First-principles data

r²SCAN gives YbCuAs2 (P4/nmm, #129) a nearest neighbours (Cu–As) of 2.46 Å, a nearest neighbours (As–As) of 2.76 Å and a nearest neighbours (Yb–As) of 2.95 Å.
HSE06+SOC gives hole transport in Sr3MoO6 (C2/m, #12) a Seebeck coefficient at 600 K (doping 1e+18 per cm³) of 800 μV/K, a Seebeck coefficient at 600 K (doping 1e+19 per cm³) of 601 μV/K, a Seebeck coefficient at 600 K (doping 1e+20 per cm³) of 406 μV/K and a Seebeck coefficient at 600 K (doping 1e+21 per cm³) of 225 μV/K.
r²SCAN gives NaY3SiS7 (P63, #173) a largest Pockels coefficient of 2.03 pm/V, a largest n3r of 31.5 pm/V and a largest n3r over the permittivity along the field of 1.70 pm/V.
r²SCAN gives NaS2 (I-42d, #122) a volume of 22.6 Å³/atom. As measured, NaS2 (I-42d) has a volume of 22.62 Å³/atom (diffraction).
r2SCAN+rVV10 gives SrAl2Sb2 (R-3m, #166) (evaluated at temperature T = 600 K) a median free path (heat carriers) of 19 nm, a median speed (heat carriers) of 2.2 km/s and a median lifetime (heat carriers) of 8.0 ps.
r²SCAN predicts that MgHgS2 (P-4m2, #115) has a largest longitudinal e of 0.53 C/m², a largest longitudinal d of 10.5 pC/N, a largest shear d of 19.4 pC/N, a size of hydrostatic d of 0.0 pC/N, a largest longitudinal g of 90.3 mV m/N and a largest thickness coupling k2 of 2.7 %.
r2SCAN+U predicts that orthorhombic LaFeO3 (Pnma) (at 300 K) has a cubic forces at classical thermal displacements percent of harmonic of 14, a four phonon percent of heat carrying phonons scattering of 6 and a tunnelling percent of conductivity of 11.
r2SCAN+rVV10 predicts that BaLaAgTe2Se (Cmcm) has a rms displacement along one axis at 298 K (Ag) of 0.131 Å, a rms displacement along one axis at 298 K (Ba) of 0.112 Å, a rms displacement along one axis at 298 K (La) of 0.095 Å, a rms displacement along one axis at 298 K (Te) of 0.103 Å and a rms displacement along one axis at 298 K (Se) of 0.100 Å.
r²SCAN gives Mg3TeO6 (R-3, #148) a highest polar longitudinal frequency of 802 cm-1.
r2SCAN+rVV10 predicts that K2CuTaSe4 (Fddd) (at 300 K) has a median free path (heat carriers) of 7.7 nm, a median speed (heat carriers) of 1.6 km/s and a median lifetime (heat carriers) of 4.3 ps.
r2SCAN+SOC predicts that hole transport in LaSiP3 (P21/c, #14) (remark: The undoped crystal's own electrons and holes change the coefficient by 10 μV/K or more up to 10¹⁸ per cm³ at 900 K, and the second set's often at heavier doping and lower temperature too. Those values hang on the gap, and on giving electrons and holes the same relaxation time. r2SCAN usually makes a gap too narrow. HSE06 gives these bands a gap of 1.27 eV) has a Seebeck coefficient at 900 K (doping 1e+18 per cm³) of 362 μV/K, a Seebeck coefficient at 900 K (doping 1e+19 per cm³) of 522 μV/K, a Seebeck coefficient at 900 K (doping 1e+20 per cm³) of 331 μV/K and a Seebeck coefficient at 900 K (doping 1e+21 per cm³) of 136 μV/K.
r²SCAN gives Zn3GaCr8S16 (R3m, #160) (evaluated at temperature T = 300 K) a cubic forces at classical thermal displacements percent of harmonic of 17, a four phonon percent of heat carrying phonons scattering of 4 and a tunnelling percent of conductivity of 2.
r²SCAN predicts that CaPdIrO6 (P-31c, #163) (evaluated at temperature T = 300 K) has a lattice thermal conductivity of 9.9 W/(m K), an isotopically pure lattice thermal conductivity of 10 W/(m K), a lattice thermal conductivity in 100 nm grains of 6.7 W/(m K), a lattice thermal diffusivity of 4.1 mm²/s, an isochoric heat capacity of 2.42 MJ/(m³ K) and a heat capacity weighted anharmonic linewidth percent of frequency of 0.88.
r²SCAN gives Y6Pt13Ga4 (Im-3m, #229) a highest mode slope of 3.3 cm-1/GPa, a highest mode Gruneisen parameter of 2.21, a least Gruneisen parameter of modes from 50 cm-1 of 0.2 and a bulk modulus of 158 GPa.
HSE06+SOC predicts that electrons as charge carriers in Y2GeO5 (Pnma, #62) has a highest power factor over relaxation time (300 K) of 2.8 ×10¹⁰ W/(m K² s), a highest power factor over relaxation time (600 K) of 7.5 ×10¹⁰ W/(m K² s) and a highest power factor over relaxation time (900 K) of 13 ×10¹⁰ W/(m K² s).
HSE06+SOC predicts that holes in Ba2Sr3CaMg2Si4O16 (Pm) has a Seebeck coefficient at 600 K (doping 1e+18 per cm³) of 818 μV/K, a Seebeck coefficient at 600 K (doping 1e+19 per cm³) of 619 μV/K, a Seebeck coefficient at 600 K (doping 1e+20 per cm³) of 421 μV/K and a Seebeck coefficient at 600 K (doping 1e+21 per cm³) of 226 μV/K.